First-principles data

- MgZr2P3Cl in P4/mmm: PBEsol bulk elastic modulus 95 GPa
- CdHgSe2 in Pmn2_1: PET-MAD-S 1.6 (machine-learned potential) bulk elastic modulus 47 GPa
- rock-salt NbC in Fm-3m: r2SCAN bulk elastic modulus 312 GPa; vs experiment: bulk modulus 311 GPa (NaCl type)
- Ni5Zn4Si in P4/mmm: PET-OMat-S (machine-learned potential) bulk elastic modulus 149 GPa
- rock-salt magnesium telluride: PET-MAD-S 1.6+D3(BJ) (machine-learned potential) bulk elastic modulus 47 GPa
- Ag3TaSe2Te2 in Cmm2: PET-OMat-S (machine-learned potential) bulk elastic modulus 19 GPa
- InAlMgO4 in R3m: PBEsol bulk elastic modulus 167 GPa
- B2 ruthenium aluminide: r2SCAN bulk elastic modulus 222 GPa; vs experiment: bulk modulus 208 GPa (polycrystal, experimental column of Table 8)